With r²SCAN+rVV10, we obtain for tetragonal GaHg₂LiSe₄ (space group I4̄, tetragonal) a CBM effective mass of 0.13 m₀.

With r²SCAN+rVV10, we obtain for monoclinic LiO₃P (space group Cc, monoclinic) a volumetric mass density of 2.11 g/cm3 and a cohesive energy of the solid of 5.20 eV per atom. Measurements on LiO3P (phase not stated) find a density of 2.461 g/cm³.

Calculations on beta-CuI (space group P3̄m1, trigonal) with HSE06 yield a magnetization M of 0.0 Bohr magnetons per atom.

With r²SCAN+rVV10, we obtain for tetragonal ClF₄K₂La (space group P4/mmm, tetragonal) a formation energy per atom of -3.6 eV per atom.

Calculations on orthorhombic Al₂Se₄Sr (space group Cccm, orthorhombic) with r²SCAN yield a formation energy per atom of -1.5 eV per atom.

Calculations on rhombohedral MgO₆Pb₂Te (space group R3̄, rhombohedral) with r²SCAN (remark: without LO-TO splitting) yield a top zone-centre optical mode of 746 cm^-1. Experiment gives MgO6Pb2Te (Fm-3m) a highest zone-centre phonon of 761 cm⁻¹ (powder, Raman).

Calculations on Rb2AlF5 (space group P4/mmm) with r²SCAN yield an ω_max(Γ) without LO-TO splitting of 629 cm^-1, a frequency of the most intense IR-active mode of 629 cm^-1, a fraction of the total IR intensity in the strongest line of 42 %, an IR intensity of the strongest mode of 736 km/mol per formula unit and a volume-normalized sum of all IR mode intensities of 12.14 km/mol per Å³.

With PBE, we obtain for NaAlTe2 (space group I4/mcm) a magnetization M of 0.0 Bohr magnetons per atom.

With r²SCAN, we obtain for anti-K2NiF4-type As₂Ba₄O a heavier-carrier mean m* of 0.48 m₀.

With r²SCAN, we obtain for tetragonal Pt₂SSe (space group P4̄m2, tetragonal) a volumetric mass density of 10.35 g/cm3, a decomposition energy ΔE_d (compound minus competing phases) of 23 meV/atom and a cohesive energy of the solid of 4.66 eV per atom.

Calculations on cubic Cu₄LiY (space group F4̄3m, cubic) with PBEsol yield a formation energy per atom of -0.2 eV per atom.

Calculations on monoclinic AgSbSe₂ (space group C2/c, monoclinic) with r²SCAN, averaged at 300 K yield an average effective mass of holes of 0.75 m₀.